Computed values

At the DFT-PBEsol level, cadmium phosphide (Cd3P2) (Pn-3m) shows an average DOS within approximately ±0.2 eV of the Fermi level of 0.115 states/eV per atom.
According to PW91, ScGa3O6 (R3) (remark: doubtful: it includes the strain energy of another functional's geometry) has a formation enthalpy of -2.3 eV per atom.
When Pb3La (Pm-3m) is measured, a = 4.903 Å (ordered Cu3Au type). At the DFT-PBEsol level, Pb3La (Pm-3m) shows a ρ_calc of 10.90 g/cc, an average nearest-neighbor distance of 3.447 angstrom, a lattice parameter along the a axis of 4.874 angstrom and an avg. NN distance at the Pb site (12 neighbors) of 3.447 angstrom.
At the DFT-PBE level, Al3CuCo2Ru2 (P2/m) ((001) in-plane biaxial strain of +1.5%) shows an average DOS within approximately ±0.2 eV of the Fermi level of 0.993 states/eV per atom, a strain energy of 4.474 meV per atom and a mean biaxial stress (tension positive) of 3.778 GPa.
According to DFT-PBEsol, TaBiSn2O6 (Fm-3m) (remark: without LO-TO splitting) has an ω_max(Γ) of 840 cm-1.
At the DFT-PBE level, InAl3N4 (P3m1) (at 8 GPa) shows an electron band mass of 0.29 mₑ.
Experimentally, unstrained AlSb (zincblende, F-43m) has a band gap of 1.62 eV. According to AM05, wurtzite aluminum antimonide ((0001) in-plane biaxial strain of -1.5%) has a theoretical band-gap energy of 1.0 eV.
According to GFN1-xTB (tight binding), In4PAs3 (Cmm2) has an average volume per atom of 28 Å^3/atom.
Experiment gives In2Au (Fm-3m) a volume of 22.91 Å³/atom (diffraction). According to DFT-PBEsol, In2Au (P-3m1) has an average volume per atom of 22 Å^3/atom.
According to DFT-PBEsol, Sn3V10Si3 (P-62m) has an average DOS within approximately ±0.4 eV of the Fermi level of 0.850 states/eV per atom.
According to DFT-PBE, Ga2Zn3Pt3 (Pmm2) has an average DOS within approximately ±0.2 eV of the Fermi level of 0.327 states/eV per atom.
According to SevenNet-l3i5+D3(BJ) (machine-learned potential), GaInS2 (R3m) has an average volume per atom of 24 Å^3/atom.